Crystal & Symmetry & System & experiment & Theory & Result \\
\hline
ZrTaN$_2$ & No. 187 & uniaxially strained by -1.5% along [11-20] & - & PET-MAD-S 1.6 (machine-learned potential) & elastic strain energy 3.624 meV atom⁻¹; longitudinal stress in uniaxial tension (+) or compression (−) -6.975 GPa \\
TiOsP & No. 189 & under biaxial strain of -1% in the (10-10) plane & unstrained TiOsP (P-62m): a = 6.285, c = 3.625 Å (powder X-ray diffraction) & DFT-r2SCAN & lattice parameter c 3.671 Å; volumetric mass density 10.87 g/cc; average nearest-neighbor distance 2.443 Å; min. Os–1NN distance 2.357 Å; distance from Os to its farthest first-shell neighbor 2.931 Å; (10-10) out-of-plane strain 0.798 % \\
MoSeTe & P-6m2 & P-6m2 order with 7% unlike pairs & - & optB88-vdW & conduction-band effective mass 0.67 mₑ \\
NaFeO$_2$ (sodium ferrite) & No. 12 & under biaxial strain of +1.5% in the (001) plane & unstrained NaFeO2 (R-3m): saturation moment per atom = 1.25 μB (in a saturating field, pulsed-field magnetization to 25 T) & LAK & net spin moment 0.00 μB/atom \\
Cs$_2$S$_3$ (dicesium trisulfide) & No. 36 & sheared by +5.4% between the [010] and [001] axes & - & PW91 & conduction-band effective mass 0.67 mₑ \\
α-alane (aluminum hydride) & - & uniaxially strained by +2% along [0001] & unstrained AlH3 (Pnnm): volume = 9.52 Å³/atom (293 K, diffraction) & DFT-PBE & volume per atom 8.6 A^3/atom \\
Ge$_3$Si$_3$N$_8$ & No. 5 & under biaxial strain of -2.4% in the (010) plane & - & DFT-PBE & distance from Ge to its farthest first-shell neighbor 1.870 Å; (010) out-of-plane strain 2.593 % \\
HfZrSe$_4$ & - & isolated sheet, uniaxial strain of -1.2% in the sheet plane, transverse to the shortest primitive vector & - & DFT-PBE & conduction band minimum below the vacuum level 5.09 eV \\